Calculated properties

Task: estimate the Vashishta (force field) result for orthorhombic tridymite (silicon dioxide) [C222₁, #20] ((001) plane strained biaxially by +2%).
Answer: volume per atom 14.9 Å³ per atom
As measured, unstrained SiO2 (C2221) has a volume of 15.08 Å³/atom (diffraction).

Q: What does PBEsol give for ordered Ga₁.₅Al₀.₅O₃ [Cm, #8] (at 6 GPa)?
A: The volume per atom is 9.9 Å³ per atom.

Q: What does r²SCAN give for Ti₂ZrHf₂N₅ [Imm2, #44] ((100) plane strained biaxially by +0.8%)?
A: The volume per atom is 11.0 Å³ per atom.

Q: What does LDA give for ordered CdSe₀.₂Te₀.₈ [I4̄, #82] (+1.5% uniaxial strain parallel to [110])?
A: The volume per atom is 32.3 Å³ per atom.

Q: What does PET-MAD-S 1.6 (machine-learned potential) give for ordered Al₀.₅Ga₀.₅Sb [P3m1, #156]?
A: The volume per atom is 29.2 Å³ per atom.

Q: What does PET-MAD-S 1.6 (machine-learned potential) give for GaInYN₃ [Imm2, #44]?
A: The volume per atom is 12.3 Å³ per atom.

Q: What does LDA give for TeSe₃ [P4/mmm, #123] (+1.6% uniaxial strain parallel to [001])?
A: The volume per atom is 23.7 Å³ per atom.

Q: What does MACE-MPA-0 (machine-learned potential) give for VTiO₄ [I4₁md, #109]?
A: The volume per atom is 10.5 Å³ per atom.

Q: What does RPBE give for ordered Zr₀.₂₅Ti₀.₇₅N [Pm3̄m, #221] (-2% uniaxial strain parallel to [001])?
A: The volume per atom is 10.4 Å³ per atom.

Task: estimate the PET-OMat-S (machine-learned potential) result for FeMnIn₂O₆ [P6̄m2, #187] ((0001) plane strained biaxially by +3%).
Answer: volume per atom 12.6 Å³ per atom

Q: What does rev-vdW-DF2 give for h-boron nitride (+1.5% uniaxial strain parallel to [11̄00])?
A: The volume per atom is 9.0 Å³ per atom.
In the lab, unstrained BN (P63/mmc) shows a volume of 9.04 Å³/atom (diffraction).

Q: What does PBEsol give for CoNi3Si8 [Pmmm] (-1.5% biaxial strain in the (001) plane)?
A: The volume per atom is 12.5 Å³ per atom.